Simulation summary

We ran DFT-PBEsol on cubic ZnTe (uniaxial [111] strain of +3%) and found that its mean atomic volume is 28.4 Å³ per atom. As measured, unstrained ZnTe (F-43m) has a volume of 28.08 Å³/atom (diffraction). We ran GW (G₀W₀@LDA) on zinc-blende GaAs and found that its calculated lowest direct bandgap is 0.981 eV. In experiments on it, the band gap is 1.42 eV (298 K, direct).